First-principles data

| Formula | Symmetry | Case | Method | Result | experiment |
|---|---|---|---|---|---|
| perovskite KMgH3 | - | - | rev-vdW-DF2 | mean atomic volume 13 Å³ per atom | volume = 13.04 Å³/atom (diffraction) |
| Ca2SnGe3Te6 | Pm | - | rev-vdW-DF2, at 0 K, by one route | spontaneous polarization Ps 33.3 μC/cm² | - |
| Mg2Rh5GaB2 | P4/mbm | - | PBEsol, quasi-harmonic to first order | PBEsol mean coefficient of linear thermal expansion (CLTE) between 300 and 1000 K 10.0 10⁻⁶/K; orientationally averaged linear TEC α at T = 300 K (GGA-PBEsol) 9.1 10⁻⁶/K; average Grüneisen parameter at 300 K (PBEsol) 1.86; PBEsol thermal pressure coefficient at 300 K 5.37 MPa/K | - |
| LiMgGa | P3m1 | wavelength: 300, thickness: 10 | GGA-PBEsol | chroma 7; flat-surface absorptance averaged over the solar spectrum 30 %; VLT of a 10 nm film 11 %; width of the hyperbolic energy window 0.00 eV | - |
| LuPO4 | Cmcm | - | r²SCAN | density 6.45 g/cc; atomisation energy per atom 6.40 eV atom⁻¹ | LuPO4 (I41/amd): density = 6.53 g/cm³ |
| Lu2AgBiTe2 | P-3m1 | - | HSE | theoretical direct band gap 1.83 eV | - |
| BaB3C3 | P-62m | - | r²SCAN | density 3.47 g/cc; energy above the lowest-energy combination of other phases 181 meV per atom; atomisation energy per atom 6.38 eV atom⁻¹; DOS(EF) 0.29 per eV per atom | - |
| Ga2AsSeBr | Pmn21 | - | HSE | formation energy -0.7 eV atom⁻¹ | - |
| Na3AlF6 | Fm-3m | temperature: 300 | self-consistent phonons (a learned potential corrected by r2SCAN+rVV10, on DFT's structure as the potential relaxed it when warm) | static frequency of the softest supercell mode at 300 K from SCPH with an r2SCAN-corrected MLIP -71 cm-1; static-limit frequency of the lowest-lying mode that doubles the unit cell, from SCPH at 300 K with a machine-learned potential corrected to the r2SCAN level -71 cm-1; static-limit frequency of the softest q = 0 optical phonon at 300 K from SCPH with a machine-learned force field corrected to r²SCAN -66 cm-1; SCPH anharmonicity parameter σ at T = 300 K with quantum nuclear motion, using an interatomic potential corrected to the r2SCAN level 0.61; equilibrium volume at 300 K (SCPH, r2SCAN-corrected MLIP) 12.09 Å³ per atom; SCPH anharmonicity σ at T = 300 K excluding zero-point fluctuations (interatomic potential corrected to the r2SCAN level) 0.65 | Na3AlF6 (P21/c): volume = 11.72 Å³/atom (diffraction) |
| Ta3Sn | Pm-3n | - | anisotropic Eliashberg theory in r2SCAN | Tc within anisotropic Migdal-Eliashberg theory at the r2SCAN level 19.6 K | superconducting temperature = 8.4 K (A15) |
| BaP2O5F2 | C2 | - | r²SCAN | formation energy -2.8 eV atom⁻¹ | - |
| B2 NdZn | - | - | r²SCAN | formation energy -0.3 eV atom⁻¹ | - |